Calculated properties

- PbCl2-type stannous chloride, input space group Pnma, No. 62: rev-vdW-DF2 volume per atom 25.9 A^3/atom; vs experiment: volume 26.49 Å³/atom (diffraction)
- IrCu₅ [R32], (10-10) in-plane biaxial strain of -2.25%: HSE density of states within about 0.2 eV of the Fermi energy 0.287 states/eV per atom, E(ε) − E(0) 8.845 meV atom⁻¹, mean in-plane stress (negative in compression) -4.792 GPa
- CuPtNi2Al2 [Amm2], +1.6% uniaxial strain along [001]: PET-OMat-S (machine-learned potential) E(ε) − E(0) 1.125 meV atom⁻¹, uniaxial stress (+ tensile, − compressive) 1.838 GPa
- Ag₂ZnSiSTe₃ [Cm]: r²SCAN volume per atom 27.3 A^3/atom
- red lead (Pb₃O₄) [Pbam]: HSE lattice constant a 7.147 Å, unit-cell parameter b 9.944 Å, c-axis length 3.439 Å, theoretical density 9.316 g/cc, average distance from each atom to its closest neighbor 2.204 Å, min. Pb–1NN distance 2.143 Å; vs experiment: Pb3O4 (minium, P42/mbc): density 9.1 g/cm³ (given as specific gravity)
- Zr₄IrRh₃As₄ [P-43m]: rSCAN average electron effective mass 0.79 m₀
- GaBN₂ [P-4m2]: GGA-PBEsol average electron effective mass 0.46 m₀
- MnTiSb2 [P-3m1], spins up-up-down: HSE density of states within about 0.4 eV of the Fermi energy 0.356 states/eV per atom, spin polarization ratio near the Fermi energy -4.98 %, largest single-site spin moment (m_max) 3.919 μB
- CsKBi3 [Fmmm]: r²SCAN density of states within about 0.2 eV of the Fermi energy 0.215 states/eV per atom
- Ca₂TaPt₄Si₃ [P-4m2]: MS-B86bl volume per atom 18.1 A^3/atom
- FeRu₆Sb [P4/mmm]: r²SCAN (remark: doubtful: it includes the strain energy of another functional's geometry) formation energy from the elements 0.28 eV atom⁻¹
- Li4HfS4 [I-42m]: HSE calculated direct band gap 4.629 eV, directional harmonic mean hole mass ⟨1/m_h*⟩⁻¹ 1.570 m₀
- MnRhPdGa [F-43m]: DFT-LDA magnetic moment 1.06 Bohr magnetons per atom
- Ag₂HgSiOTe₃ [Cm]: r²SCAN average electron effective mass 0.15 m₀
- C₂H₁₈ZnN₂O₁₂S₂ [P-1], under an applied pressure of 1 GPa: HSE06+D3(BJ) calculated energy band gap 7.35 eV
- La₂Al₄Si₄ON [P4/mmm]: MACE-MPA-0 (machine-learned potential) (remark: doubtful: it relaxed to a cell whose proportions differ from the given one's by over 8%) formation energy from the elements -0.67 eV atom⁻¹
- WTa₅Ti₂ [P-4m2]: HSE formation energy from the elements 0.01 eV atom⁻¹
- Mg₂Zr₂CoPdIn₂ [P-4m2]: WC density of states within about 0.2 eV of the Fermi energy 0.411 states/eV per atom
- ordered Hf₀.₇₅Ti₀.₂₅Pd₃ [P-3m1]: HSE volume per atom 15.5 A^3/atom
- Ag₂UF₈ [I4/mmm]: HSE theoretical density 5.274 g/cc, average distance from each atom to its closest neighbor 2.196 Å, lattice constant a 5.944 Å, c-axis length 10.80 Å, mean Ag-site bond distance (CN = 8) 2.594 Å
- Ruddlesden–Popper Ba₃Zr₂O₇: r²SCAN theoretical density 6.073 g/cc, average distance from each atom to its closest neighbor 2.264 Å, lattice constant a 4.204 Å, c-axis length 21.85 Å, mean Zr-site bond distance (CN = 6) 2.105 Å
- C₄₀H₂₄S₂ [P-1], under an applied pressure of 1 GPa: rVV10 maximum first-shell bond length around carbon 1.489 Å, ΔV/V -5.878 %
- hexagonal Sb₂Te [P-3m1]: DFT-LDA density of states within about 0.2 eV of the Fermi energy 0.065 states/eV per atom
- Hf₃TaAl₂C₂ [P-3m1]: r²SCAN volume per atom 15.9 A^3/atom
- In5AlP5Sb [P3m1], +1% uniaxial strain along [1-100]: r²SCAN calculated energy band gap 0.00 eV
- C₆H₇NS₃ [P2₁/m]: r2SCAN+D3(BJ) volume per atom 11.8 A^3/atom
- CdSr₂O₃ [C2/c]: GGA-PBEsol VRH shear modulus G 52.82 GPa, Young's modulus E in the Hill approximation 135.6 GPa, highest zone-center phonon frequency of the computed cell 445.0 cm⁻¹, ΔE relative to the Immm configuration 1.552 meV atom⁻¹, Poisson's ratio from the Hill-averaged bulk and shear moduli 0.283, longitudinal sound speed in the polycrystalline material 5.383 km/s
- PbH₃BrClF [Pnma], under an applied pressure of 4 GPa: SOGGA11 average electron effective mass 1.67 m₀
- WTiS₂Se₂ [P-6m2]: GFN1-xTB (tight binding) (remark: doubtful: it relaxed to a cell whose proportions differ from the given one's by over 8%) volume per atom 17.7 A^3/atom
- Al₅Sb₃Te₃ [Pmm2]: TASK (remark: doubtful) average electron effective mass 0.39 m₀
- cubic TiS2 [Fd-3m], -2.4% uniaxial strain along [001]: PBEsol+U volume per atom 19.0 A^3/atom; vs experiment: unstrained TiS2 (C2/m): volume 39.12 Å³/atom (diffraction)
- Zr₂RuGe₂ [P4/mbm], uniaxial [110] strain of +0.5%: HSEsol density of states within about 0.2 eV of the Fermi energy 0.231 states/eV per atom, E(ε) − E(0) 0.383 meV atom⁻¹, uniaxial stress (+ tensile, − compressive) 1.475 GPa